Calculated properties

GGA-PBEsol predicts that TbMnO3 (terbium manganite) (Pnma) has a formation enthalpy of -2.71 eV atom⁻¹.
r2SCANh gives Th3P4-type La3Te4 a formation enthalpy of -1.92 eV atom⁻¹.
In the lab, Ti2Ag (I4/mmm) shows a formation enthalpy of -0.02384 eV/atom (powder, direct synthesis calorimetry). r²SCAN gives Ti2Ag (I4/mmm) a formation enthalpy of -0.04 eV atom⁻¹.
In the lab, Cu2ZnSnS4 (I-4) shows a formation enthalpy of -468 kJ/mol (at 298 K, by reaction calorimetry from simple sulphides). optB86b-vdW predicts that kesterite CZTS has a formation enthalpy of -0.49 eV atom⁻¹.
r2SCAN0 gives NaCeP2Se6 (P21/c) a formation enthalpy of -1.04 eV atom⁻¹.
B3LYP predicts that A15 Mo3Al (Pm-3n) has a formation enthalpy of -0.26 eV atom⁻¹.
r2SCAN+rVV10, corrected for spin-orbit coupling predicts that Pb2V2O5(SeO3)2 (P-1) has a formation enthalpy of -1.70 eV atom⁻¹.
MS2 predicts that Rb2In2(Te4O10)(TeO3)2 (P-1) has a formation enthalpy of -1.33 eV atom⁻¹.
HSE predicts that Ba2GdInSe5 (Cmc21) has a formation enthalpy of -1.84 eV atom⁻¹.
As measured, K3AlF6 (I41/a) has a formation enthalpy of -795 kcal/mol (298 K). BEEF-vdW, with its ensemble's spread gives β-potassium hexafluoroaluminate (I4/m) a formation enthalpy of -3.31 eV atom⁻¹.
As measured, USi3 (Pm-3m) has a formation enthalpy of -128.9 kJ/mol (tellurium reaction calorimetry). BLYP gives USi3 (uranium trisilicide) (Pm-3m) a formation enthalpy of -0.10 eV atom⁻¹.
B3LYP gives melilite-type Sr2CdGe2OS6 a formation enthalpy of -1.40 eV atom⁻¹.
RPBE predicts that orthorhombic copper germanate (remark: it relaxed far from the starting structure) has a formation enthalpy of -1.07 eV atom⁻¹.
RPBE gives CsSc(SeO3)2 (Pnma) (remark: it relaxed far from the starting structure) a formation enthalpy of -1.61 eV atom⁻¹.
As measured, V5Si3 (I4/mcm) has a formation enthalpy of -400 kJ/mol (298 K). r2SCAN-L predicts that W5Si3-type pentavanadium trisilicide has a formation enthalpy of -0.54 eV atom⁻¹.
LDA predicts that TlTaS3 (Pnma) has a formation enthalpy of -0.82 eV atom⁻¹.
GGA-PBE predicts that BaZnOS (Cmcm) has a formation enthalpy of -1.80 eV atom⁻¹.
Experimentally, ThC2 (C2/c) has a formation enthalpy of -117.2 kJ/mol (monoclinic, 298 K). r2SCAN-L gives monoclinic thorium dicarbide a formation enthalpy of -0.41 eV atom⁻¹.
r2SCAN-L predicts that Cd4As2Br3 (Pa-3) has a formation enthalpy of -0.61 eV atom⁻¹.
When NiS2 (Pa-3) is measured, the formation enthalpy is -140 kJ/mol (298 K). PBE+D3 gives vaesite (nickel disulfide) (remark: D3 may have made this false) a formation enthalpy of -0.37 eV atom⁻¹.
GGA-PBEsol gives Fe3Al2Si4 (Cmcm) a formation enthalpy of -0.51 eV atom⁻¹.
BLYP gives LiZnPO4 (Cc) a formation enthalpy of -2.20 eV atom⁻¹.
revTPSS gives K3Cu3Th2S7 (Cmcm) a formation enthalpy of -1.32 eV atom⁻¹.
Measurements on B4C (R-3m) find a formation enthalpy of -71 kJ/mol (298 K). PBE0 predicts that rhombohedral boron carbide (R-3m) has a formation enthalpy of -0.03 eV atom⁻¹.